First-principles data

WCo2Ni2Si7 (R3m) / DFT (PBEsol) / formation energy per atom -0.43 eV per atom
MoRuP (P-62m) / DFT (PBE) / DOS near E_F (about ±0.2 eV) 0.971 states/eV per atom
Cu2GaAlO4 (C2/m), under +2.4% of biaxial strain in the (10-10) plane / DFT (PBEsol) / lattice constant a 4.960 Å / unit-cell edge length b 2.979 Å / c-axis length 11.62 Å
AuSn, (10-10) surface slab, about 8 Å thick, with copper in place of the outermost tin / DFT (PBEsol) / work function Φ 4.96 eV
sphalerite (ZnS), (110) surface plane, d_slab = 7.7 Å / PBEsol+D3 / surface formation energy 0.82 J/m²
HfZr2CN2 (P-3m1), neutral antisite hafnium on the zirconium sublattice, 24-atom supercell, referenced to the pure elements / r2SCAN meta-GGA (remark: doubtful: it includes the strain energy of another functional's geometry) / ΔE_f -0.12 eV
ordered In0.4Ga0.6P (R3m) / DFT (PBEsol) / formation energy per atom -0.29 eV per atom
ordered MgCd0.5Zn0.5SO (Pm) / MACE-MPA-0 (machine-learned potential) / K_0 72 GPa
WSiC2 (P3m1) / r2SCAN meta-GGA / formation energy per atom 0.17 eV per atom
MoGeSi (Fdd2), (010) surface, 11.0 Å film / DFT-LDA (remark: doubtful: it includes the strain energy of another functional's geometry) / surface formation energy 1.77 J/m²
LuNaSSe(110) surface (I4_1md), d_slab = 11.9 Å / DFT (PBEsol) / calculated band gap 2.08 eV
B2NAs (Pm), neutral arsenic vacancy defect (site 1 of 3), 24-atom supercell, referenced to the pure elements / DFT-LDA (remark: doubtful: it includes the strain energy of another functional's geometry) / ΔE_f 3.22 eV
FeB-type TiSi (Pnma) / r2SCAN meta-GGA / lattice constant a 6.501 Å / unit-cell edge length b 3.635 Å / c-axis length 4.988 Å; vs measured: a = 6.55, b = 3.64, c = 4.99 Å (published cell of synthetic TiSi, on the paper's own axes)
SnWO4(110) surface (I4_1md), d_slab = 4.8 Å / r2SCAN meta-GGA / nearest-neighbor distance averaged over all atoms 1.829 Å / film thickness t from the outermost nuclear positions 4.984 Å / smallest interatomic separation 1.735 Å
Y2CaSe4 (Fd-3m) / r2SCAN+rVV10 / m_e* 0.50 m_e
NbSSe (P-3m1), 2D sheet, 4-layer slab / DFT-LDA / work function Φ 5.89 eV
CaHCl (P6_3/mmc) / PW91 (remark: doubtful: it includes the strain energy of another functional's geometry) / formation energy per atom -1.64 eV per atom; vs measured: CaHCl (P4/nmm): formation enthalpy -504.2 kJ/mol, or -1.742 eV per atom (at 298 K)
ZrCl3 (P63/mcm) / vdW-DF (remark: doubtful) / DOS near E_F (about ±0.4 eV) 0.257 states/eV per atom
ZrTaC2(10-10) surface (R-3m), d_slab = 5.6 Å / DFT (PBE) (remark: doubtful: it includes the strain energy of another functional's geometry) / surface formation energy 3.57 J/m²
Zr2NC (R-3m), (11-20) surface, 4.9 Å film / DFT (PBEsol) / DOS near E_F (about ±0.2 eV) 0.411 states/eV per atom
Th2Ag, (101) film, about 9 Å thick, with Au for the outermost Ag / r2SCAN meta-GGA / DOS near E_F (about ±0.2 eV) 1.208 states/eV per atom
ordered Ge0.5Si2.5N4 (I-4), neutral silicon vacancy defect (site 2 of 2), 28 atoms/cell / DFT (PBE) / mean outward displacement of first-shell atoms from the defect site 0.188 Å / largest host-atom relaxation distance 0.228 Å
fluorite-type CoSi2 (Fm-3m) / WC / DOS near E_F (about ±0.4 eV) 0.369 states/eV per atom
Li4Ag2PbBi(11-20) surface (R3m), d_slab = 9.4 Å / DFT (PBEsol) / nearest-neighbor distance averaged over all atoms 2.758 Å / film thickness t from the outermost nuclear positions 7.774 Å / smallest interatomic separation 2.701 Å
Ag5CuSn2 (Pm), tin-site antimony (site 2 of 2), on 1 of 8 sublattice sites / rev-vdW-DF2 (remark: doubtful: it includes the strain energy of another functional's geometry) / ΔE_sub 0.12 eV
gray As, 2D sheet, 1L / HSE06 hybrid DFT / calculated band gap 2.23 eV; vs measured: bulk As (grey amorphous): band gap 1.2 eV (300 K)
alumotantite (AlTaO4), (010) surface plane, d_slab = 16.9 Å / r2SCAN meta-GGA / surface formation energy 1.46 J/m²
ordered Hf0.5Zr0.5O2(010) surface (Cmmm), d_slab = 13.8 Å / DFT (PBE) / electron affinity χ 3.87 eV
ordered InTe0.5Se0.5 (P6_3mc), 2D sheet, 2-layer slab / LDA+SOC / m_e* 0.13 m_e
NbW3S8 (Pmm2), neutral sulfur vacancy defect (site 2 of 4), 24 atoms/cell / GFN1-xTB (tight binding) / DOS near E_F (about ±0.4 eV) 0.192 states/eV per atom
polar orthorhombic ZrO2 / HSE06@PBE / calculated band gap 5.95 eV; vs measured: ZrO2 (phase not stated): band gap 5.8 eV (gate oxide)
ordered Si0.5Ge0.5 (Pm), germanium-site antimony (site 4 of 6), dopant: Sb, 8.33% / DFT (PBE) / lattice constant a 6.939 Å / unit-cell edge length b 3.989 Å / c-axis length 9.732 Å / average distance from the impurity site to the 4 nearest atoms 2.628 Å / relative change in mean atomic volume 2.248 %